Calculated properties

GFN1-xTB (tight binding) run on InGaAl6As8 (P1) finished: volume = 22 Å3/atom
SevenNet-0 (machine-learned potential) run on theta-Al₂O₃ finished: volume = 10 Å3/atom [experimental value: volume = 9.37 Å³/atom (diffraction)]
GGA-PBE run on BiRu₃Hf₃AsP (P-6, No. 174) finished: volume = 17 Å3/atom
AM05 run on Zn₂HgO₃ (Cm, No. 8) finished: volume = 14 Å3/atom